DFT results

crystal & symmetry & case & theory & remark & result & experiment \\
\hline
Bi2WO6 & Cmc21 & - & DFT (r2SCAN) & has imaginary modes; without LO-TO splitting & maximum zone-center phonon frequency (no LO-TO splitting) 994 cm^-1 & Bi2WO6 (orthorhombic Aurivillius, Pca21): highest zone-centre phonon = 816 cm⁻¹ (powder, 300 K, Raman) \\
ordered InAs$_{0.5}$P$_{0.5}$ & P$\bar{4}$m2 & at 300 K & r2SCAN+rVV10 & - & lattice thermal conductivity along the a axis 39 W/(m K); lattice thermal conductivity along the b axis 39 W/(m K); κ$_L$ along c 36 W/(m K) & - \\
ordered PbZr$_{0.75}$Ti$_{0.25}$O$_3$ & I4mm & conduction electrons & HSE06+SOC & - & thermoelectric power (TEP) at 900 K with doping of 1e+18 per cubic centimetre -506 uV/K; thermoelectric power (TEP) at 900 K with doping of 1e+19 per cubic centimetre -310 uV/K; thermoelectric power (TEP) at 900 K with doping of 1e+20 per cubic centimetre -136 uV/K & - \\
Pa1 S4 Y1 & C2/m & - & r2SCAN+rVV10 & without LO-TO splitting & maximum zone-center phonon frequency (no LO-TO splitting) 326 cm^-1 & - \\